Calculated properties

1. In3AlN2As2 in Pmm2, no. 25: r2SCAN formation energy -0.19 eV atom⁻¹
2. TlYbF3 in Pm-3m, no. 221, using the CsYbF3 cell parameters: HLE17 (remark: 4f levels left out) median optical excitation energy 9.599 eV
3. CaHgPH in P63mc: MACE-MPA-0 (machine-learned potential) (remark: without LO-TO splitting) highest-frequency Γ mode without LO–TO splitting 1404 cm-1
4. TaF5 in P4/n, on the lattice of VF5: HSE06+D3 computed band-gap energy 8.21 eV
5. ScInAl2O6 in Cm, no. 8: r2SCAN m_e* 0.38 m_0
6. Ta3Pd in Cmmm, no. 65, under 8 GPa: MN12-L N(E) within ~0.2 eV of E_F 0.877 states/eV per atom, average Fermi velocity 4.319 10⁵ m/s
7. NaBaZnSb in F-43m, on the lattice of NaBaHgSb: PBEsol G_VRH 12.00 GPa, VRH Young's modulus 30.87 GPa, C11 41.47 GPa, C12 15.34 GPa, C44 11.34 GPa
8. W2Ru7Co in P3m1, no. 156: HSE06 formation energy 0.10 eV atom⁻¹
9. chalcostibite CuSbS2 in Pnma, no. 62, uniaxial [010] strain of -2.4%: PBEsol mean atomic volume 19.8 Å^3/atom [expt.: unstrained CuSbS2 (Pnma): volume = 20.70 Å³/atom (diffraction)]
10. Ag2CdSnSe2Te2 in Ama2, no. 40: PET-OMat-S (machine-learned potential) aggregate shear-wave velocity V_S 1.184 km s⁻¹, elastic-constant Debye temperature T_D 125.4 K
11. Fe3Ir in P4/mmm, no. 123, under biaxial strain of +2.4% in the (001) plane: PBEsol lattice constant a 4.222 angstrom, c lattice constant 2.805 angstrom, crystal density 11.95 g cm⁻³, mean nearest-neighbour (NN) spacing 2.534 angstrom, min. Fe–1NN distance 2.534 angstrom, longest Fe bond length in the first coordination shell 2.534 angstrom
12. Rb2PbTe2 in Ibam, no. 72, under biaxial strain of -0.75% in the (001) plane: PET-OMat-S (machine-learned potential) mean atomic volume 48.2 Å^3/atom
13. Bi4SnSe4 in C2/m, no. 12: PET-OMat-S (machine-learned potential) mean atomic volume 33.2 Å^3/atom
14. VCo3 in I4/mmm, no. 139, using the VPd3 cell parameters: PBEsol (remark: doubtful) N(E) within ~0.2 eV of E_F 1.416 states/eV per atom, average Fermi velocity 2.243 10⁵ m/s, spin polarization near E_F -66.78 %, max. atomic spin moment m_s 1.520 Bohr magnetons
15. VPdAu in Pmmm, +2% uniaxial strain along [001]: PBEsol mean atomic volume 14.7 Å^3/atom
16. RbKMoCl4Br2 in C2: r2SCAN mean atomic volume 29.5 Å^3/atom
17. C7H8Cl2O4 in C2, at 4 GPa: TASK computed minimum direct band gap 4.287 eV
18. ZrCoGa2 in Cmcm, no. 63: HSE06 elastic-constant Debye temperature T_D 420.4 K
19. ZnAl2SnN4 in P1, no. 1: PET-OMat-S (machine-learned potential) mean atomic volume 12.2 Å^3/atom
20. Ti2CoPt2Si4 in P-3m1: WC N(E) within ~0.2 eV of E_F 0.566 states/eV per atom
21. Co5Pt2Pd in R3m, no. 160, ferromagnetic configuration: PBEsol mean atomic volume 12.4 Å^3/atom
22. W5Al2C3 in R-3m, no. 166: r2SCAN N(E) within ~0.2 eV of E_F 0.640 states/eV per atom
23. PbHgTe2 in C2: HSE06 computed band-gap energy 0.00 eV
24. BaMnNiAs2 in I-4m2, spins up-up-down: PBEsol (remark: doubtful) energy relative to the ferromagnetically initialized state 17.77 meV per Mn atom
25. Sr2RuRhO6 in R-3: CHGNet 0.3.0 (machine-learned potential) C44 40.06 GPa, Hill-averaged Poisson ratio 0.378, aggregate compressional wave velocity V_P 5.615 km s⁻¹, aggregate shear-wave velocity V_S 2.490 km s⁻¹, elastic-constant Debye temperature T_D 359.8 K
26. Tl3AsSe3 in R3m, +0.75% uniaxial strain along [1-100]: PBEsol strain energy per atom 0.085 meV atom⁻¹, uniaxial normal stress (compression negative) 0.143 GPa
27. Mn5B2 in C2/c, no. 15: LDA (remark: doubtful) N(E) within ~0.4 eV of E_F 1.042 states/eV per atom, spin polarization near E_F 9.45 %, max. atomic spin moment m_s 1.521 Bohr magnetons
28. BeHgSi2N4 in C222: r2SCAN mean atomic volume 15.3 Å^3/atom
29. Ti8CoPd3 in P4/mmm, no. 123: MACE-MPA-0 (machine-learned potential) formation energy -0.42 eV atom⁻¹
30. FeTe in P63/mmc, no. 194: RPA@PBEsol (remark: doubtful: it includes the strain energy of another functional's geometry) formation energy -0.02 eV atom⁻¹
31. W3Si4 in I4/mmm, no. 139: PET-OMAD-S (machine-learned potential) G_VRH 153.5 GPa, VRH Young's modulus 374.9 GPa, C11 351.8 GPa, C12 165.2 GPa, C13 136.2 GPa, C33 439.4 GPa
32. PbSe2 in Pbcn, no. 60: r2SCAN formation energy -0.34 eV atom⁻¹